DFT results

orthorhombic GdAlO3 by r2SCAN+rVV10 => length of lattice vector a 5.287 Å, unit-cell edge length b 7.425 Å, unit-cell parameter c 5.237 Å [observed: a = 5.305, b = 7.449, c = 5.254 Å (295 K, diffraction, on the paper's own axes)]
perovskite KZnF3 (Pm-3m) by PBEsol => bulk modulus K 80 GPa [observed: bulk modulus 77.6 GPa (from measured elastic constants)]